Simulation summary

crystal; symmetry; functional; magnetic moment [μB per atom]; measured
monoclinic potassium sodium iron selenide (K2NaFe3Se4); C2, #5; r2SCAN meta-GGA; 0.00; -
monoclinic lithium manganese oxide (LiMn4O8); P2/m, #10; r²SCAN+U; 1.00; -
MgGeO2(OH)2; Pm; r2SCAN meta-GGA; 0.00; -
monoclinic Li2CuO2 (lithium cuprate); C2/c, #15; r2SCAN meta-GGA; 0.00; Li2CuO2 (Immm): saturation moment per atom 0.198 μB (single crystal, in a saturating field, 1.45 K, pulsed-field magnetization to 60 T)
KLiMnTe2; I-4m2; r²SCAN+rVV10; 0.00; -
tetragonal zirconium ruthenium antimonide (Zr5RuSb2); I4/mcm, #140; r2SCAN meta-GGA; 0.00; -
monoclinic TlCaN3O6; Cm, #8; HSE06 hybrid DFT; 0.00; -
monoclinic cesium tin sulfide (CsSnS2); C2, #5; r²SCAN+rVV10; 0.00; -